Q: What does r2SCAN meta-GGA give for C2OPa2 in #164?
A: The net magnetization is 0.0 μB per atom.

Q: What does r2SCAN+rVV10 give for beta-V2O5 in P21/m (remark: without LO-TO splitting)?
A: The highest-frequency Γ mode without LO–TO splitting is 1100 cm-1.
When it is measured, the highest zone-centre phonon is 1017 cm⁻¹ (powder, Raman spectroscopy).

Task: estimate the DFT (PBEsol) result for B2Mg2Pd5Zn in #127.
Answer: fully quasi-harmonic average linear thermal expansivity at 300 K using the PBEsol functional 13.7 ppm/°C and proportion of the expansion from γ > 0 modes offset by γ < 0 modes at 300 K in PBEsol 1 %

Task: estimate the r2SCAN meta-GGA result for NaOH·H2O in #9.
Answer: net magnetization 0.0 μB per atom